Simulation summary

## SrMgO4 in C2
r²SCAN results
mean atomic volume: 12.2 Å^3/atom

## MnNi3S4 in P-43m
GGA-PBEsol results
mean atomic volume: 16.3 Å^3/atom

## Zr5Sn2C3 in R-3m
PET-OMAD-S (machine-learned potential) results
mean atomic volume: 16.6 Å^3/atom

## AgPtAu6 in I4/mmm
MACE-MPA-0 (machine-learned potential) results
mean atomic volume: 17.7 Å^3/atom

## Mg4ZrAg5 in P4/mmm, -1% biaxial strain in the (110) plane
SevenNet-0 (machine-learned potential) results
mean atomic volume: 18.8 Å^3/atom

## Ti3Cu4 in I4/mmm, -2.4% strain applied along the [001] axis
GGA-PBEsol results
mean atomic volume: 13.4 Å^3/atom
experiment: unstrained Ti3Cu4 (I4/mmm): volume = 13.86 Å³/atom (diffraction)

## CH2ClI in Pna21
rVV10 results
mean atomic volume: 19.2 Å^3/atom
experiment: volume = 20.71 Å³/atom (180 K, diffraction)

## MgHfNbAg in P4mm
GGA-PBEsol results
mean atomic volume: 18.6 Å^3/atom

## Cs2AuBi in Cmcm, biaxial ε_∥ = +3%, (100) plane
GGA-PBEsol results
mean atomic volume: 44.4 Å^3/atom

## Mn2Co4AlSi in R-3m
PET-OMat-S (machine-learned potential) results
mean atomic volume: 11.4 Å^3/atom

## Ag2ScInS4 in P222_1
GGA-PBEsol results
mean atomic volume: 23.5 Å^3/atom

## MgSc4Al5 in P4/mmm, biaxial ε_∥ = +3%, (001) plane
GGA-PBEsol results
mean atomic volume: 19.0 Å^3/atom

## In2MnZnF6 in Fm-3m, -3% strain applied along the [110] axis
MACE-MPA-0 (machine-learned potential) results
mean atomic volume: 15.4 Å^3/atom

## LaCu3O4 in Pm-3n, at 8 GPa
r2SCAN+D3(BJ)-ATM results
mean atomic volume: 11.2 Å^3/atom

## CaZnAsI in R-3m
r2SCAN+D3(BJ) results
mean atomic volume: 27.1 Å^3/atom

## ScHf2TiC4 in P2/m
r²SCAN results
mean atomic volume: 11.9 Å^3/atom

## Nb4WCr3N4 in Amm2, +0.5% strain applied along the [100] axis
MACE-MPA-0 (machine-learned potential) results
mean atomic volume: 11.6 Å^3/atom

## C4H10N2S4 in P2_1/c, at 8 GPa
r2SCAN+D3(BJ) results
remark: doubtful: the k-mesh, or the interpolation on it, may be too coarse
mean atomic volume: 8.6 Å^3/atom

## Cd2AlIn3O8 in R-3m
GGA-PBEsol results
mean atomic volume: 13.0 Å^3/atom

## Nb2Sn3Ge in Fdd2, +1.2% strain applied along the [001] axis
PET-MAD-S 1.6 (machine-learned potential) results
mean atomic volume: 21.4 Å^3/atom

## η2-AlCu in C2/m
PET-OMat-S (machine-learned potential) results
mean atomic volume: 14.0 Å^3/atom
experiment: volume = 14.03 Å³/atom (diffraction)

## FePd4Ni4 in C2/m, -2% biaxial strain in the (100) plane
r²SCAN results
mean atomic volume: 12.6 Å^3/atom

## ZrHfSe2Te2 in P2/m
rev-vdW-DF2 results
mean atomic volume: 28.4 Å^3/atom

## LiCoCl3 in Cmc2_1, spins antiparallel between neighbouring (001) planes
r2SCAN+D3(BJ) results
mean atomic volume: 21.0 Å^3/atom

## Mg2SnHg2Se5 in R3m
r²SCAN results
mean atomic volume: 23.2 Å^3/atom

## InGa6N4As3 in R3m
r²SCAN results
mean atomic volume: 16.5 Å^3/atom

## HfTiCSi in Pm
GGA-PBEsol results
mean atomic volume: 13.8 Å^3/atom

## Rh5Mn in P-3m1
rVV10 results
mean atomic volume: 14.0 Å^3/atom

## 3R-InAgO2
HSE results
mean atomic volume: 14.9 Å^3/atom
experiment: volume = 14.63 Å³/atom (diffraction)

## Co4NiCu3 in R-3m, +1% biaxial strain in the (10-10) plane
EAM (force field) results
mean atomic volume: 11.5 Å^3/atom

## Hf2Al2NbN5 in R-3m
GGA-PBEsol results
mean atomic volume: 10.1 Å^3/atom

## Cs3Rb2CuBiSb in R3m, at 6 GPa
CHGNet 0.3.0 (machine-learned potential) results
mean atomic volume: 32.6 Å^3/atom